Simulation summary

α-AgF₂ (space group Pbca) | DFT (r2SCAN) | maximum spin moment within an atomic sphere: 0.48 μ_B | average spin splitting within 1 eV below the valence band maximum: 0.030 eV | average spin splitting in the lowest 1 eV of unoccupied states: 0.015 eV; vs expt.: ordered moment 0.7 μB (powder, for Ag, neutron diffraction)
intermetallic TiTaRh (space group Cmcm) | DFT (r2SCAN) | principal component of the electric field gradient at the titanium site: 1.32 ×10²¹ V/m² | electric field gradient asymmetry η at the titanium nucleus: 0.71 | Ti quadrupolar coupling constant C_Q (absolute value): 7.88 MHz | highest ν_NQR(Ti): 1.60 MHz | principal component of the electric field gradient at the tantalum site: -8.84 ×10²¹ V/m² | electric field gradient asymmetry η at the tantalum nucleus: 0.51
C₆H₄N₂O₅ (space group P2₁2₁2₁) | r²SCAN+rVV10 | average Bader volume of C: 8.6 Å³ | average Bader volume of H: 4.4 Å³ | average Bader volume of O: 16.0 Å³ | average Bader volume of N: 7.6 Å³
K₂Ca₃Si₃O₁₀ (space group C2/c) | DFT (r2SCAN) | bulk modulus B_0: 83 GPa